Computed values

Formula & Space group & Case & Functional & Result & measured \\
\hline
monoclinic PbGe$_2$Cl$_6$ & C2/m, monoclinic & - & rev-vdW-DF2 & mean electron effective mass 0.52 m_e & - \\
wolframite-type nickel(II) molybdate & P2/c, monoclinic & at 20 GPa & r2SCAN & calculated band gap 0.85 eV & NiMoO4 (P2/c) at ambient pressure: band gap 1.7 eV (polycrystal, 295 K, optical reflectance edge) \\
hexagonal RbKHgSb & P6$_3$mc, hexagonal & - & r2SCAN & density of states within about 0.2 eV of the Fermi level 0.592 states/eV per atom; energy relative to the P-6m2 structure -1.28 meV/atom & - \\
hexagonal Hf$_6$MnAs$_2$ & P$\bar{6}$2m, hexagonal & - & PET-OMat-S (machine-learned potential) & volume 18.9 Å³/atom & - \\
orthorhombic carbon diselenide & Cmce, orthorhombic & - & mBJ & calculated band gap 2.20 eV & - \\
monoclinic C$_4$H$_9$N & P2$_1$/c, monoclinic & - & MVS & calculated smallest direct gap 4.766 eV & - \\
Mn5Ir & Cmmm & - & PBEsol & net magnetic moment 0.00 μB/atom & - \\
monoclinic CoPb & C2/m, monoclinic & - & AM05 & density of states within about 0.2 eV of the Fermi level 0.852 states/eV per atom & - \\